| Formula | Space group | System | Theory | Remark | Result | observed |
|---|---|---|---|---|---|---|
| trigonal Zn2SSe | P3m1, #156 | pressurized to 1 GPa | DFT-PBE | - | lowest q = 0 optical phonon frequency ν_opt (minus sign if imaginary) 45.38 cm⁻¹ | - |
| orthorhombic PdPtSi2 | Pmn2_1, #31 | - | MACE-MPA-0 (machine-learned potential) | - | atomic volume 15.0 Å^3/atom | - |
| Hf3ZrCN3 | Pmm2 | - | PET-MAD-S 1.6 (machine-learned potential) | without LO-TO splitting | maximum zone-center phonon frequency (no LO-TO splitting) 586 cm⁻¹ | - |
| monoclinic Hf2Ta3CrC6 | Cm, #8 | - | optB88-vdW | - | density of states N(E) averaged over approximately E_F ± 0.4 eV 0.288 states/eV per atom; spin polarization near E_F 0.78 %; highest spin magnetic moment among all atomic sites 2.030 μB | - |
| CuNi2AuSn2 | P-3m1 | - | PET-OMat-S (machine-learned potential) | - | c44 18.32 GPa; Poisson's ratio ν_H in the Hill approximation 0.432; aggregate compressional wave velocity V_P 3.612 km/s; polycrystalline transverse sound velocity 1.246 km/s; elastic Debye temperature θ_D 168.6 K | - |
| monoclinic silver carbonate | - | uniaxial strain ε = -0.8% along [010] | WC | - | energy difference ΔE with respect to the unstrained lattice 0.248 meV/atom; uniaxial stress σ (positive in tension) -0.799 GPa | - |
| rhombohedral In2Ga2PSb3 | R3m, #160 | - | PET-OMAD-S (machine-learned potential) | without LO-TO splitting | maximum zone-center phonon frequency (no LO-TO splitting) 328 cm⁻¹ | - |
| MgZn3O4 | P3m1 | -0.75% biaxial strain in the (10-10) plane | vdW-DF-C09 | - | hole effective mass (harmonic mean over directions) 0.819 m₀ | - |
| tetragonal RuCuAg | I4mm, #107 | biaxially strained by +1% in the (110) plane | DFT-PBE | - | density of states N(E) averaged over approximately E_F ± 0.2 eV 0.885 states/eV per atom; average Fermi velocity 3.955 10⁵ m/s | - |
| monoclinic Hg3Bi2S2Cl8 | C2/m, #12 | - | PBE+D3(BJ) | - | computed minimum vertical band gap 2.968 eV | band gap = 3.26 eV (optical measurement) |
| Sn2GeSi5 | Cmm2 | - | WC | doubtful: it includes the strain energy of another functional's geometry | formation enthalpy 0.10 eV per atom | - |
| rocksalt hafnium carbide | Fm-3m, #225 | biaxially strained by -2.4% in the (001) plane | PET-OMat-S (machine-learned potential) | - | atomic volume 12.0 Å^3/atom | - |
| rhombohedral Ba3Au2 | R-3, #148 | biaxially strained by +1% in the (0001) plane | CHGNet 0.3.0 (machine-learned potential) | - | atomic volume 39.8 Å^3/atom | - |
| rhombohedral Ca6Mn3FeO12 | R32, #155 | - | PBE+U | - | unit-cell edge length a 9.243 Å; length of lattice vector c 10.75 Å | - |
| h-boron nitride | - | - | GW (G0W0 from LDA) | - | computed band-gap energy 4.99 eV | band gap = 5.9 eV (hexagonal) |
| cubic Cs2AuAsCl6 | Fm-3m, #225 | - | DFT-PBEsol | - | formation enthalpy -1.16 eV per atom | - |
| rhombohedral aluminum carbide | - | biaxially strained by +0.8% in the (0001) plane | PW91 | - | computed band-gap energy 1.37 eV | unstrained Al4C3 (R-3m): band gap = 2.3 eV (single crystal, optical absorption) |
| δ′-NbN | P63/mmc | started as NiAs type | MACE-MPA-0 (machine-learned potential) | - | relative energy E_rel vs. the WC-type polymorph 84.75 meV/atom | - |
| rhombohedral Mg2ZrGeO6 | R3, #146 | - | SevenNet-0 (machine-learned potential) | without LO-TO splitting | maximum zone-center phonon frequency (no LO-TO splitting) 648 cm⁻¹ | - |
| orthorhombic Cd2SbNbAs4 | Pmm2, #25 | - | DFT-PBEsol | without LO-TO splitting | maximum zone-center phonon frequency (no LO-TO splitting) 291 cm⁻¹ | - |
| rhombohedral SiGe | R3m, #160 | biaxially strained by -3% in the (11-20) plane | Tersoff (force field) | - | atomic volume 20.4 Å^3/atom | - |
| tetragonal BaSrF4 | P4/nmm, #129 | (001) in-plane biaxial strain of +1%, no out-of-plane cell relaxation | DFT-PBEsol | - | lowest q = 0 optical phonon frequency ν_opt (minus sign if imaginary) 62.53 cm⁻¹; direction-averaged optical dielectric constant 2.340; long-wavelength index of refraction (isotropic average) 1.530; birefringence Δn (n_e − n_o) -0.001 | - |
| orthorhombic InAl3As3Sb | Ima2, #46 | lattice fixed to that of GaAl3As3Sb | PBE+D3(BJ) | - | hole effective mass (harmonic mean over directions) 0.244 m₀ | - |
| monoclinic Cu3TaAs2I2 | Cc, #9 | - | PET-OMat-S (machine-learned potential) | - | G_H 16.14 GPa; Hill Young's modulus E_H 39.64 GPa; largest normal-mode wavenumber at the simulation cell's Brillouin-zone center 270.1 cm⁻¹; relative energy vs. Cmm2 ordering 3.965 meV/atom; Poisson's ratio ν_H in the Hill approximation 0.228; aggregate compressional wave velocity V_P 2.689 km/s | - |